compound  symmetry  case  method  remark  result  lab value
Na2H3CO4F  P21/m  under biaxial strain of +1% in the (010) plane  HSE06@PBE  -  calculated band gap 7.1 eV  -
Sc2Ru3Ni3C2  P-4m2  -  MACE-MPA-0 (machine-learned potential)  -  energy of formation -0.3 eV/atom  -
SnBrI  P3m1  -  GW (G₀W₀@LDA)  -  calculated band gap 2.8 eV  -
cubic SrZrO3  -  -  MACE-MPA-0 (machine-learned potential)  -  volume 15 Å³/atom  SrZrO3 (Pnma): volume = 13.79 Å³/atom (diffraction)
Pt2Al3  P-3m1  -  r2SCAN  -  volume 16 Å³/atom  -
BaAl2HfO6  P4/mmm  P = 10 GPa  PBEsol  -  lattice constant a 3.678 Å; lattice constant c 7.314 Å; density 7.818 g/cm³; mean distance to the nearest neighbour 1.965 Å; shortest distance from Ba to its first shell of neighbours 2.601 Å; longest distance from Ba to its first shell of neighbours 2.792 Å  -
Cd6S3Se2Te  P31m  uniaxially strained by +3% along [1-100]  Stillinger-Weber (force field)  -  volume 28 Å³/atom  -
Zn6Cu2CO  P4/mmm  -  PBE  -  volume 14 Å³/atom  -
SnSiO4  Cc  shear strain of +3.6% between the [010] and [001] directions  PBE  -  energy relative to the unstrained cell 1.102 meV/atom; shear stress 0.510 GPa  -
fluorite-type SnO2  Fm-3m  -  rSCAN  doubtful: it includes the strain energy of another functional's geometry  energy of formation -1.6 eV/atom  SnO2 (tetragonal, P42/mnm): formation enthalpy = -580.7 kJ/mol (298 K)
hcp Y  -  -  PBE  -  volume 33 Å³/atom  volume = 33.18 Å³/atom (diffraction)
Ge2Si9C  P3m1  -  r2SCAN+rVV10  doubtful: it includes the strain energy of another functional's geometry  energy of formation 0.2 eV/atom  -
Hg2SSe  P-4m2  uniaxially strained by -0.5% along [001]  PET-MAD-S 1.6 (machine-learned potential)  -  volume 28 Å³/atom  -
zinc-blende InSb  F-43m  -1.5% biaxial strain in the (001) plane  r2SCAN  -  energy relative to the unstrained cell 3.070 meV/atom; mean in-plane stress, positive in tension -0.965 GPa  -
BiInGa2O6  R3  -  SevenNet-l3i5 (machine-learned potential)  without LO-TO splitting  top optical phonon 593 cm-1  -
TaSnSe4  P-3m1  -  r2SCAN+rVV10  -  density of states within about 0.2 eV of the Fermi level 0.329 states/eV per atom  -